Computed values

Q: What does DFT-LDA give for Cu2GaPSe4 [I-42m]?
A: The volume is 21.6 Å³/atom.

Q: What does HSE06 hybrid DFT give for In3BAs3Sb [Pmm2]?
A: The bulk modulus is 60 GPa.

In experiments on V3Rh (Pm-3n), the volume is 13.54 Å³/atom (diffraction).
Q: What does LAK give for V3Rh [Pm-3n]?
A: The volume is 13.9 Å³/atom.

Task: estimate the HSE06 hybrid DFT result for Zr3InC [Pm-3m].
Answer: Poisson's ratio (Hill average) 0.253, longitudinal speed of sound in a polycrystal 6.049 km/s, transverse speed of sound in a polycrystal 3.479 km/s and elastic Debye temperature 432.3 K

Q: What does r²SCAN+D3(BJ) give for VSe2 (vanadium(IV) selenide) [R-3m]?
A: The net magnetic moment is 0.35 μB/atom.

Task: estimate the DFT (PBEsol) result for ZnAlPS [R3m].
Answer: formation energy -0.71 eV/atom

Q: What does DFT-LDA give for ordered CdSi0.5Ge0.5PBi [C2]?
A: The bulk modulus is 57 GPa.

Task: estimate the rMS-RPBEl result for Sc2HfN3 [Immm].
Answer: formation energy -1.82 eV/atom

Q: What does r2SCAN meta-GGA give for HfRhBi [F-43m] (on the lattice of HfRhSb)?
A: The mean distance to the nearest neighbour is 2.713 Å and the mean distance from the Bi site to its 4 nearest neighbours is 2.713 Å.

Q: What does rVV10 give for Hf3MoSe5Te3 [P3m1]?
A: The elastic constant C33 is 46.22 GPa, the elastic constant C44 is 13.72 GPa and the Poisson's ratio (Hill average) is 0.236.

Task: estimate the MACE-MPA-0 (machine-learned potential) result for TiMg2 [P6/mmm].
Answer: volume 20.3 Å³/atom

Task: estimate the rev-vdW-DF2 result for SiAsS [P-1] (uniaxially strained by +2.4% along [100]).
Answer: lowest optical phonon at the zone centre (negative if imaginary) 105.5 cm⁻¹

Q: What does r2SCAN meta-GGA give for Mg2RhAu4 [I4/mmm]?
A: The formation energy is -0.40 eV/atom.

Task: estimate the rVV10 result for SnSeTe [P-3m1] (biaxial ε_∥ = +3%, (0001) plane).
Answer: strain normal to the (0001) plane -4.350 %

Task: estimate the r2SCAN meta-GGA result for BaGaInS4 [P4/nbm].
Answer: hole mass (harmonic mean over directions) 1.172 m_e

Q: What does mBEEF give for NiAuBi3 [P21/m] ([010], [001] shear strain component = +6.75%)?
A: The density of states within about 0.2 eV of the Fermi level is 0.430 states/eV per atom.

Q: What does rVV10 give for CsTaOBrF3 [P1]?
A: The elastic Debye temperature is 155.7 K.

Task: estimate the WC result for CeFeGe3 [I4mm] (+2% uniaxial strain along [001]) (remark: doubtful: the average over energy may be far from the value at the Fermi level itself, and can even change the other way).
Answer: density of states within about 0.2 eV of the Fermi level 1.149 states/eV per atom

Q: What does r2SCAN meta-GGA give for Ca2SeF2 [I4/mmm]?
A: The calculated band gap is 3.24 eV.

Task: estimate the HSE06 hybrid DFT result for SrSnS2 [R-3m].
Answer: density 4.248 g/cm³, mean distance to the nearest neighbour 2.971 Å, lattice constant a 4.208 Å, lattice constant c 20.68 Å and mean distance from the Sn site to its 6 nearest neighbours 2.964 Å

Q: What does r2SCAN meta-GGA give for CaZn2GaSi [I4mm]?
A: The elastic constant C33 is 160.7 GPa, the elastic constant C44 is 60.34 GPa, the Poisson's ratio (Hill average) is 0.205, the longitudinal speed of sound in a polycrystal is 5.415 km/s, the transverse speed of sound in a polycrystal is 3.299 km/s and the elastic Debye temperature is 412.5 K.

Q: What does PET-OMat-S (machine-learned potential) give for YIr2B2C [I4/mmm]?
A: The lowest optical phonon at the zone centre (negative if imaginary) is 88.05 cm⁻¹.

Q: What does PET-MAD-S 1.6 (machine-learned potential) give for ordered PbGe0.25Sn0.75 [Amm2] (biaxial ε_∥ = -1.6%, (010) plane)?
A: The energy relative to the unstrained cell is 3.968 meV/atom and the mean in-plane stress, positive in tension is -1.101 GPa.

Q: What does AM05 give for CrIr3 [Pm-3m]?
A: The net magnetic moment is 0.27 μB/atom.

Task: estimate the r²SCAN+SOC result for LuCoIrGe2 [I-4m2] (+1.5% equibiaxial strain in (001), other strain components zero).
Answer: density of states within about 0.2 eV of the Fermi level 0.393 states/eV per atom, energy relative to the unstrained cell 7.917 meV/atom and mean in-plane stress, positive in tension 4.994 GPa

Task: estimate the r2SCAN meta-GGA result for SnGe7 [I-42m].
Answer: density of states within about 0.2 eV of the Fermi level 0.010 states/eV per atom

Task: estimate the r2SCAN meta-GGA result for CdZn3Hg2S5Se [Cm].
Answer: mean electron effective mass 0.12 m_e

Q: What does HSE12s give for NiPd2In3 [P-3m1]?
A: The density of states within about 0.2 eV of the Fermi level is 0.247 states/eV per atom, the shear modulus (Hill average) is 36.21 GPa, the Young's modulus (Hill average) is 99.46 GPa, the elastic constant C11 is 193.1 GPa, the elastic constant C12 is 104.4 GPa and the elastic constant C13 is 91.11 GPa.

Task: estimate the PET-OMAD-S (machine-learned potential) result for In4P2AsSb [P3m1] (-3% biaxial strain in the (0001) plane).
Answer: energy relative to the unstrained cell 17.22 meV/atom and mean in-plane stress, positive in tension -3.401 GPa

Q: What does HSE06 hybrid DFT give for LaPt3Ga4 [P4/mmm]?
A: The bulk modulus is 126 GPa.

Task: estimate the MACE-MPA-0 (machine-learned potential) result for Ni6Ga4AlSn [I4/mmm].
Answer: elastic constant C44 53.01 GPa, Poisson's ratio (Hill average) 0.412, longitudinal speed of sound in a polycrystal 4.720 km/s, transverse speed of sound in a polycrystal 1.825 km/s and elastic Debye temperature 262.4 K

Q: What does DFT (PBEsol) give for BiPO4 (bismuth orthophosphate) [Cmcm] (at a pressure of 2 GPa)?
A: The lowest optical phonon at the zone centre (negative if imaginary) is 13.86 cm⁻¹, the mean electronic relative permittivity is 4.351 and the long-wavelength refractive index (mean over directions) is 2.086.